Computed values

We ran GFN1-xTB (tight binding) on VTi$_{2}$SiC$_{4}$ (space group P3m1, #156) and found that its atomic volume is 11.2 Å³/atom.

We ran r2SCAN on LaCoAl$_{5}$ (space group P4/mmm, #123) and found that its min. optical phonon freq. at Γ (imag. as negative) is 130.8 cm⁻¹.

We ran HSEsol on ordered In$_{0.2}$Ga$_{0.8}$P (space group R3m, #160) and found that its calculated electronic band gap is 1.89 eV.

When Al$_{3}$NPAs (space group Imm2, #44) is calculated with WC (remark: doubtful: it includes the strain energy of another functional's geometry), the formation enthalpy is -0.58 eV atom⁻¹.

We ran MS0 on La$_{3}$YSc$_{4}$S$_{12}$ (space group Pm, #6) and found that its harmonic mean of the directional hole effective masses is 0.539 mₑ.

We ran PBEsol on MnTe (space group Cmc2$_{1}$, #36) (+0.8% uniaxial strain parallel to [100]) and found that its atomic volume is 29.0 Å³/atom. In the lab, unstrained MnTe (P63/mmc) shows a volume of 26.62 Å³/atom (diffraction).

When AgIn$_{3}$Sb$_{2}$Te$_{2}$ (space group P$\bar{4}$m2, #115) is calculated with HISS+SOC, the atomic volume is 34.1 Å³/atom.

When Mg$_{3}$CdTeS$_{3}$ (space group R3m, #160) (+1% uniaxial strain parallel to [11$\bar{2}$0]) is calculated with PBEsol, the E$_{strain}$ is 0.349 meV/atom and the uniaxial stress σ (positive in tension) is 0.439 GPa.

When Lu2InSn3O6 (space group C2/m) (-3% biaxial strain in the (010) plane, other dimensions held) is calculated with SevenNet-l3i5 (machine-learned potential), the E$_{strain}$ is 27.64 meV/atom and the average in-plane stress (σ$_{xx}$ + σ$_{yy}$)/2 (tensile > 0) is -10.02 GPa.

We ran PBEsol on Rb$_{4}$I$_{3}$BrF$_{4}$ (space group Amm2, #38) and found that its atomic volume is 28.8 Å³/atom.

We ran PBEsol on FrScO$_{2}$ (space group I$\bar{4}$2d, #122) (remark: without LO-TO splitting) and found that its highest optical phonon frequency at Γ is 751 cm⁻¹.

When In$_{3}$GaSb$_{2}$As$_{2}$ (space group Cm, #8) is calculated with SCAN+rVV10, the formation enthalpy is -0.19 eV atom⁻¹.